DFT results

NbSb2 (C2/m, no. 12) by r2SCAN -> width of the hyperbolic range of photon energy 0.00 eV, chroma C* 3, lightness L* 76, redness a* 1, yellowness b* -3, share of sunlight that a flat surface absorbs 51 %
Ca4SbCl5 (C2/m, no. 12) by r2SCAN+rVV10 -> theoretical Kane energy of the transition across the least direct gap 1.25 eV
Cr2AlB2 (Cmmm) by r2SCAN -> formation energy -0.39 eV per atom
NaSc(SO4)2 (P3, no. 143) by r2SCAN+rVV10 -> volume 14.6 Å³ per atom
LiNbTeO6 (P312, no. 149) by vdW-DF-cx -> volume 12.4 Å³ per atom
In4Ge3Se5I2 (P3m1, no. 156) by r2SCAN+rVV10 -> volume 29.0 Å³ per atom
KCoO2 (R-3m) by r2SCAN+rVV10 -> density 4.97 g/cm³, energy above competing phases 38 meV/atom, cohesive energy 4.38 eV/atom; vs measured: KCoO2 (tetragonal, P4/nmm): density 3.65 g/cm³ (powder, directly measured, not X-ray density)
Pb2HgO2Br2 (C2/m, no. 12) by DD-r2SCANH with spin-orbit coupling -> theoretical band gap 3.36 eV
SrLaGaO4 (I4mm, no. 107) by r2SCAN -> formation energy -2.99 eV per atom
enargite Cu3AsS4 by HSE06 -> theoretical least direct gap 0.94 eV; vs measured: smallest direct gap 1.44 eV (optical and photocurrent spectra)
Be3B2C4N4 (C2, no. 5) by r2SCAN+rVV10 -> static dielectric constant 8.6
YAl6SiP8 (P3m1, no. 156) by r2SCAN -> volume 20.6 Å³ per atom